DFT results

1. VRh<sub>3</sub> (Pm-3m, cubic), under uniaxial strain of +2.4% in the [001] direction: optB88-vdW volume per atom 14 Å³ per atom; vs experimental value: unstrained VRh3 (Pm-3m): volume = 13.66 Å³/atom (diffraction)
2. RbPtO6Cl (P312), +1% uniaxial strain along [0001]: SevenNet-0 (machine-learned potential) volume per atom 15 Å³ per atom
3. GaAs (P4<sub>2</sub>/mnm, tetragonal): PBEsol volume per atom 24 Å³ per atom; vs experimental value: GaAs (F-43m): volume = 22.59 Å³/atom (diffraction)
4. La2Ru3Co (R-3m): SevenNet-l3i5 (machine-learned potential) volume per atom 19 Å³ per atom
5. CaBi<sub>2</sub>SnO<sub>6</sub> (R3, rhombohedral), under uniaxial strain of +0.5% in the [11-20] direction: MACE-MPA-0 (machine-learned potential) volume per atom 15 Å³ per atom
6. AlB<sub>4</sub>N<sub>5</sub> (I-4, tetragonal), at 4 GPa: BEEF-vdW volume per atom 7 Å³ per atom
7. Ti<sub>2</sub>AuZn (I4/mmm, tetragonal): PBEsol volume per atom 16 Å³ per atom
8. SnGe9 (Imm2): PBEsol volume per atom 24 Å³ per atom
9. MgWRh<sub>2</sub> (P4/mmm, tetragonal): r2SCAN+SOC volume per atom 15 Å³ per atom
10. NaPbTeF (P4/nmm, tetragonal), at 6 GPa: LDA volume per atom 21 Å³ per atom
11. Ta2W2Mo (C2/m): PBEsol volume per atom 16 Å³ per atom
12. In<sub>4</sub>As<sub>3</sub>Bi (P-43m, cubic): mBEEF volume per atom 31 Å³ per atom
13. GaAl<sub>4</sub>N<sub>5</sub> (Immm, orthorhombic), under uniaxial strain of +1.5% in the [010] direction: r2SCAN volume per atom 9 Å³ per atom
14. Fe<sub>7</sub>Pd (Im-3m, cubic): SevenNet-0 (machine-learned potential) volume per atom 12 Å³ per atom
15. beta-cristobalite SiO<sub>2</sub> (I-42d, tetragonal), +3% equibiaxial strain in (100): PBEsol volume per atom 16 Å³ per atom; vs experimental value: unstrained SiO2 (P3221): volume = 12.54 Å³/atom (diffraction)
16. ScAgSn (P-6m2, hexagonal): r2SCAN volume per atom 21 Å³ per atom; vs experimental value: ScAgSn (P-62m): volume = 20.94 Å³/atom (293 K, diffraction)